DFT results

According to DFT-LDA, monoclinic ordered SnS1.5Se0.5 (Pm) has a volume of 22.6 Å³ per atom.

At the MACE-MPA-0 (machine-learned potential) level, orthorhombic Ba2 O6 Ti1 Zr1 (Pmm2) (external pressure of 6 GPa) shows a volume of 13.9 Å³ per atom.

At the DFT (PBE) level, cubic ordered NaI0.75Cl0.25 (Pm-3m) shows a volume of 32.3 Å³ per atom.

Experiment gives SiO2 (P42/mnm) a volume of 7.76 Å³/atom (diffraction). According to AM05, stishovite (silica) (P42/mnm) has a volume of 7.9 Å³ per atom.

According to DFT (PBEsol), trigonal Cd1 Cu2 O4 Sn1 (P-31m) has a volume of 13.8 Å³ per atom.

According to PET-MAD-S 1.6 (machine-learned potential), monoclinic ordered Al0.875Ga0.125As (Pm) has a volume of 22.9 Å³ per atom.

According to PET-OMAD-S (machine-learned potential), orthorhombic Ga2 In1 P3 (Imm2) has a volume of 21.8 Å³ per atom.

According to PET-MAD-S 1.6+D3(BJ) (machine-learned potential), tetragonal Al5 As1 N4 (I-4) has a volume of 12.2 Å³ per atom.

According to PET-OMat-S (machine-learned potential), tetragonal Al1 Cu1 Nb1 Ni1 (P4mm) has a volume of 13.6 Å³ per atom.

At the PET-OMat-S (machine-learned potential) level, monoclinic Co2 Fe1 Ni1 (C2/m) shows a volume of 11.1 Å³ per atom.

At the r2SCAN meta-GGA level, trigonal Si2 Sn1 (P3m1) shows a volume of 24.7 Å³ per atom.

At the rigid-ion Morse (force field) level, tetragonal ordered Mg0.5Zn0.5O (P-4m2) (-1.2% equibiaxial strain in (100)) shows a volume of 11.7 Å³ per atom.